formula & space group & system & functional & remark & result & measured \\
\hline
Pd$_{2}$Ni$_{5}$ & R$\bar{3}$m, No. 166 & Co-for-Ni substitution (CoNi) (site 1 of 3), 20% Co & PBEsol+DMFT & - & largest lasting moment of a d shell in the paramagnet 1.548 μB; largest instantaneous moment of a d shell 1.880 μB & - \\
La$_{3}$Zn$_{2}$Ga & P4/mmm, No. 123 & Ag-for-Zn substitution (AgZn), 1 in 8 & GGA-PBEsol & - & substitution energy 0.12 eV & - \\
half-Heusler TiPtGe & - & - & vdW-DF2 & - & calculated widest gap near the Fermi level 0.809 eV; calculated gap between filled and empty levels 0.809 eV & - \\
Li$_{2}$Tl & Cmcm, No. 63 & Ag-for-Tl substitution (AgTl), 1 in 12 & GGA-PBEsol & - & substitution energy 0.36 eV & - \\
SrFeN$_{2}$ & P2$_{1}$/c, No. 14 & (110) face, 8.8 Å film & HSE06 hybrid DFT & doubtful: it includes the strain energy of another functional's geometry & surface energy 0.78 J/m2 & - \\
VRuNiGa & I$\bar{4}$m2, No. 119 & (100) face, 5.7 Å film & r2SCAN meta-GGA & - & density of states within about 0.2 eV of the Fermi level 0.809 states/eV per atom & - \\
Zr$_{2}$PdNi$_{3}$Al$_{2}$ & P3m1, No. 156 & - & HSE06 hybrid DFT & - & density of states within about 0.4 eV of the Fermi level 0.473 states/eV per atom & - \\
CaIr$_{4}$Si$_{2}$ & P4$_{2}$/mnm, No. 136 & - & OFR2 & - & density of states within about 0.4 eV of the Fermi level 0.627 states/eV per atom & - \\
RbKCdO$_{2}$ & I4mm, No. 107 & (110) face, 11.3 Å film & HLE17 & - & ionization potential 4.96 eV & - \\
ScNi$_{2}$P$_{2}$ & I4/mmm, No. 139 & neutral Ni-on-Sc antisite (NiSc), 25-atom cell & HISS & - & density of states within about 0.4 eV of the Fermi level 0.262 states/eV per atom & - \\
NiTeS & - & neutral vacancy on the Ni sublattice (VNi) in a sheet, 36-atom cell, from the pure elements & DFT-LDA & doubtful: it includes the strain energy of another functional's geometry & formation energy 1.13 eV & - \\
Fe5Si & P-3m1 & - & PET-OMat-S (machine-learned potential) & - & volume 11.1 Å³/atom & - \\
PbCdSe$_{2}$ & R3m, No. 160 & neutral vacancy on the Pb sublattice (VPb), 28-atom cell, from the pure elements & rVV10 & doubtful & formation energy 2.30 eV & - \\
Ga$_{2}$SeS & - & isolated sheet & WC & - & calculated band gap 2.12 eV & - \\
CuAg$_{3}$In$_{4}$Te$_{8}$ & Cm, No. 8 & - & HSE06 hybrid DFT & doubtful: it includes the strain energy of another functional's geometry & formation energy -0.36 eV/atom & - \\
Sr$_{2}$NbO$_{4}$ & I4/mmm, No. 139 & (100) face, 10.0 Å film & HSE06 hybrid DFT & - & work function 2.12 eV & - \\
Pd$_{6}$Pt$_{2}$In & Immm, No. 71 & - & SevenNet-0 (machine-learned potential) & - & shear modulus (Hill average) 35.19 GPa; Young's modulus (Hill average) 98.72 GPa; highest zone-centre vibration of the computed cell 154.0 cm⁻¹; energy of mixing from Pt8In and Pd8In in the I4/mmm structure -8.391 meV/atom; Poisson's ratio (Hill average) 0.403; longitudinal speed of sound in a polycrystal 4.063 km/s & - \\
Ag$_{4}$TeO$_{5}$ & I4/m, No. 87 & (001) face, 5.9 Å film & r2SCAN meta-GGA & doubtful: the gap is so narrow that the bands may be crossed or inverted & calculated band gap 0.07 eV & - \\
K$_{2}$NaBP$_{2}$ & C2/m, No. 12 & - & AM05 & - & volume 27.2 Å³/atom & volume = 27.16 Å³/atom (diffraction) \\
Ca$_{3}$Bi$_{2}$Sb & P$\bar{3}$1m, No. 162 & neutral Ca-on-Sb antisite (CaSb), 36-atom cell & GGA-PBEsol & - & calculated gap between filled and empty levels 0.000 eV & - \\
Ca$_{2}$Zn$_{2}$S$_{3}$O & Pmm2, No. 25 & - & GGA-PBEsol & - & volume 17.5 Å³/atom & - \\
Ga$_{4}$Al$_{4}$Se$_{7}$S & P3m1, No. 156 & neutral vacancy on the Al sublattice (VAl) (site 2 of 4), 48-atom cell & r²SCAN+D3(BJ) & - & mean outward shift of the defect site's first shell of neighbours -0.658 Å; largest shift of a host atom 1.274 Å & - \\
cobalt distannide (CoSn$_{2}$) & - & film with its surfaces parallel to the (100) planes, about 13 Å thick, with Zr for the outermost Sn & mBEEF & - & calculated band gap 0.00 eV & - \\
strontium uranate (SrUO$_{4}$) & R$\bar{3}$m, No. 166 & - & HISS+SOC & - & calculated band gap 4.10 eV & - \\
MgHgZn2Te4 & P3m1 & neutral Mg vacancy, 32-atom cell, from the pure elements & DFT-LDA & - & formation energy 3.24 eV & - \\
Sc4PdZnGa2 & R-3m & (11-20) surface, 9.3 Å film & r2SCAN meta-GGA & - & density of states within about 0.2 eV of the Fermi level 0.752 states/eV per atom & - \\
CaLaPd$_{5}$P$_{2}$ & P4/mmm, No. 123 & Sr-for-Ca substitution (SrCa), 1 in 4 & GGA-PBEsol & - & substitution energy 0.67 eV & - \\
Sc2TeSe & P-6m2 & neutral Sc vacancy, 36-atom cell, from the pure elements & PET-OMAD-S (machine-learned potential) & - & formation energy 1.13 eV & - \\
Cd$_{3}$Zn$_{3}$S$_{4}$Se$_{2}$ & C2, No. 5 & (100) face, 6.0 Å film & HSE12 & - & calculated band gap 3.29 eV & - \\
Sr$_{2}$Rh$_{4}$InAs$_{3}$ & P$\bar{4}$m2, No. 115 & neutral vacancy on the Rh sublattice (VRh) (site 1 of 3), 30-atom cell, from the pure elements & r2SCAN meta-GGA & - & formation energy 1.01 eV & - \\
InGa$_{2}$Al$_{2}$P$_{5}$ & I$\bar{4}$m2, No. 119 & (100) face, 7.8 Å film & PET-OMAD-S (machine-learned potential) & - & surface energy 0.88 J/m2 & - \\
MnAuAg & I4mm, No. 107 & (110) face, 9.4 Å film & r2SCAN meta-GGA & - & surface energy 1.07 J/m2 & - \\